Simulation summary

Ni2B (I4/mcm, tetragonal), -1% equibiaxial strain in (100) / PET-OMAD-S (machine-learned potential) / volume 8.4 A^3/atom [lab value: unstrained Ni2B (I4/mcm): volume = 8.82 Å³/atom (diffraction)]
paraelectric LiNbO3, +1% equibiaxial strain in (11-20) / PET-OMat-S (machine-learned potential) / volume 11.2 A^3/atom [lab value: unstrained LiNbO3 (R-3c): volume = 10.29 Å³/atom (diffraction)]
In2Y3Al3N8 (Cm, monoclinic) / SevenNet-0 (machine-learned potential) / volume 14.9 A^3/atom
SnGeSi2O8 (Imm2, orthorhombic), pressure: 15 GPa / TPSS / volume 8.9 A^3/atom
Pd3Ir (C2/c, monoclinic) / r2SCAN / volume 14.7 A^3/atom
HfTiGe2 (Pmma, orthorhombic), uniaxial [001] strain of -3.6% / PBEsol / volume 16.6 A^3/atom
Fe2Rh3In (P-3m1, trigonal), +1% equibiaxial strain in (11-20) / PBEsol / volume 14.3 A^3/atom
NaCuS (P4/nmm, tetragonal) / LDA / volume 15.6 A^3/atom
Sn3Si (R3m, rhombohedral) / GFN1-xTB (tight binding) / volume 30.7 A^3/atom
BaSrTi2O6 (Pm, monoclinic), pressure: 6 GPa / PET-MAD-S 1.6 (machine-learned potential) / volume 12.0 A^3/atom
cubic CaZrO3 (Pm-3m), at 3 GPa / r2SCAN / volume 13.7 A^3/atom [lab value: CaZrO3 (Pm-3m) at ambient pressure: volume = 12.99 Å³/atom (diffraction)]
HfZrTiN3 (P3m1, trigonal), -0.5% equibiaxial strain in (0001) / PET-OMat-S (machine-learned potential) / volume 11.1 A^3/atom
Mg10TlIn (C2, monoclinic), -2.4% equibiaxial strain in (001) / PBE / volume 22.6 A^3/atom
AuCuSn2 (P-3m1, trigonal), -1.6% equibiaxial strain in (10-10) / PBEsol / volume 20.4 A^3/atom
Li8SiGeO8 (Amm2, orthorhombic) / PET-OMAD-S (machine-learned potential) / volume 9.2 A^3/atom
A-type Pr2O3 (P-3m1, trigonal), uniaxial [1-100] strain of -1.5% / SevenNet-l3i5 (machine-learned potential) / volume 16.1 A^3/atom [lab value: unstrained Pr2O3 (P321): volume = 15.40 Å³/atom (diffraction)]
Ca2TiSnO6 (Pmm2, orthorhombic) / PBEsol / volume 12.5 A^3/atom
CaPdCoAs2 (P-4m2) / PBE / volume 18.2 A^3/atom
Hf3Cu4Ge2 (P-62m, hexagonal), uniaxial [11-20] strain of +1.2% / PET-OMat-S (machine-learned potential) / volume 15.7 A^3/atom
KFeHf2O6 (Amm2, orthorhombic) / r2SCAN (remark: not the ground state) / volume 13.8 A^3/atom
Zr3Mo2AlN6 (P3m1) / PBEsol / volume 10.7 A^3/atom
GaBPSb (P3m1, trigonal), +1.6% equibiaxial strain in (10-10) / LDA / volume 19.1 A^3/atom
LaFe2 (Fd-3m, cubic), AFM stacking of FM (001) layers / PBEsol / volume 15.9 A^3/atom
Cd2ZnS2Se (Imm2, orthorhombic) / PBEsol / volume 23.9 A^3/atom
CdI2-type HfSe2, -1.5% equibiaxial strain in (0001) / PBE+D3(BJ) / volume 23.6 A^3/atom
ZnHgAsBr (R3m, rhombohedral) / PET-OMAD-S (machine-learned potential) / volume 26.8 A^3/atom
InAlSb2 (P3m1, trigonal) / PBEsol / volume 31.8 A^3/atom
K2Sn2Se5 (C2/c, monoclinic), +2% equibiaxial strain in (010) / PBEsol / volume 30.2 A^3/atom
MgInAlO4 (Imma, orthorhombic), -2.25% equibiaxial strain in (001) / r2SCAN / volume 10.9 A^3/atom
In2GaAlP4 (Fmm2, orthorhombic) / PBE / volume 23.5 A^3/atom
CuBaH3 (Pm-3m, cubic) / SevenNet-0 (machine-learned potential) / volume 12.4 A^3/atom
AlB5P6 (Cm, monoclinic) / SevenNet-l3i5 (machine-learned potential) / volume 12.7 A^3/atom